First-principles data

- CsCl-type cesium bromide: HSE06@PBE calculated direct gap E_g,dir 5.762 eV; vs experiment: band gap 7.3 eV
- orthorhombic Ce2SiGe (No. 31): DFT (LDA) total magnetic moment per atom 0.19 μB/atom
- cubic chromium metal (No. 229): PET-OMat-S (machine-learned potential) B_0 204 GPa; vs experiment: bulk modulus 160.2 GPa
- trigonal K2PdC2 (No. 164): DFT-HSE06 calculated direct gap E_g,dir 2.268 eV; vs experiment: smallest direct gap 2.55 eV (powder, diffuse reflectance)
- Cd2SeS (P-4m2), -1% uniaxial strain along [100]: Stillinger-Weber (force field) volume per atom 26.1 Å³/atom
- tetragonal CsKF2 (No. 123): DFT-PBEsol lowest optical phonon frequency at Γ (imaginary shown as negative) -29.27 cm-1
- rhombohedral Ge9Si (No. 160): Tersoff (force field) elastic stiffness coefficient c44 53.15 GPa, Poisson's ratio from the Hill-averaged bulk and shear moduli 0.202, calculated Vickers hardness (empirical relation) 8.731 GPa, polycrystalline longitudinal sound velocity 5.529 km/s, polycrystalline transverse sound velocity 3.378 km/s, Debye temperature from elastic constants 394.3 K
- monoclinic MgZn2O3 (No. 8), Cm order with 39% unlike pairs: DFT-PBEsol density ρ 4.740 g/cm^3, mean distance to the closest neighbouring atom 1.969 Å, a-axis length 11.82 Å, cell parameter along the b axis 3.260 Å, lattice parameter c 7.617 Å, β (conventional cell) 104.3 deg
- tetragonal KLaTi2O6 (No. 123), +1% biaxial strain in the (001) plane: DFT (LDA) strain perpendicular to the (001) plane -0.702 %
- In8Te2Se5S, sheet, -3% uniaxial strain in its plane, at right angles to a shortest lattice vector: DFT-PBEsol electron effective mass 0.18 m₀
- tetragonal Cu2CoMnO4 (No. 119), -1% biaxial strain in the (001) plane: DFT-PBEsol strain perpendicular to the (001) plane 1.521 %
- tetragonal BaMnGe (No. 129), -1.6% biaxial strain in the (001) plane: DFT-PBE total magnetic moment per atom 0.00 μB/atom